With HSE06+D3(BJ), we obtain for HfZr3Se4Te4 [Cm] (remark: doubtful: it includes the strain energy of another functional's geometry) a formation energy of -1.26 eV/atom. With PET-OMat-S (machine-learned potential), we obtain for monoclinic Ti-Ta-W compound Ti$_4$Ta$_4$W$_3$ [C2/m] a formation energy of -0.01 eV/atom. Calculations on cubic Ir-Sn compound IrSn$_2$ [Fm$\bar{3}$m] with HSE (remark: doubtful: it includes the strain energy of another functional's geometry) yield a formation energy of -0.37 eV/atom. With HSE, we obtain for monoclinic AcLaTl$_2$TeSe$_3$ [Pm] a formation energy of -1.54 eV/atom. In the lab, FePt3 (Pm-3m) shows a formation enthalpy of -82.6 kJ/mol (give or take 0.024). With r²SCAN, we obtain for FePt3 [P63/mmc] a formation energy of -0.25 eV/atom. With LDA, we obtain for tetragonal rubidium indium bromide (Rb$_2$InBr$_5$) [P4/mmm] (remark: doubtful: it includes the strain energy of another functional's geometry) a formation energy of -1.54 eV/atom. With r²SCAN, we obtain for Ga5NP4 [I-4] a formation energy of -0.47 eV/atom. With rMS-RPBEl, we obtain for orthorhombic Ru-Cu-Pt-Al compound Ru$_2$Cu$_3$Pt$_5$Al$_4$ [Amm2] (remark: doubtful: it includes the strain energy of another functional's geometry) a formation energy of -0.30 eV/atom.